Simulation summary

In the lab, Mn3Sr4O10 (Cmce) shows a volume of 12.58 Å³/atom (293 K, diffraction). Within r2SCAN+U, orthorhombic Mn3Sr4O10 (Cmce) is found to have an atomic volume of 13 Å3/atom.
Within r²SCAN, LiNbO2 (P63/mmc) is found to have a clamped-ion permittivity ε∞ computed with the r2SCAN functional of 8.27.
Within r²SCAN, Hf6NiBi2 (P-62m) is found to have a formation energy from the elements of -0.3 eV atom⁻¹.
Within r²SCAN, ScAlCO (P63mc) is found to have a magnetization M of 0.0 μ_B/atom.
tetragonal Al3FeSc4 (P4/mmm) was studied in r²SCAN, where its volumetric mass density equals 3.54 g/cm3, its energy relative to the most stable decomposition products equals 36 meV/atom, its cohesive energy of the solid equals 4.31 eV atom⁻¹ and its density of states at the Fermi level equals 0.57 per eV per atom.
Within r²SCAN, the (21-30) surface of GdHg3 (P63/mmc) is found to have an E_vac − EF of 4.0 eV.
Within HSE, tetragonal YInP2O8 (I-4m2) is found to have a calculated direct gap Eg^dir of 5.29 eV.
In experiments on Na2Se (Fm-3m), the cohesive energy is 2.72 eV per atom (heats of formation). Within diffusion Monte Carlo on cohesion (with LDA's fixed nodes), hexagonal Na2Se (P6_3/mmc) is found to have a DMC cohesive energy of 2.79 eV atom⁻¹.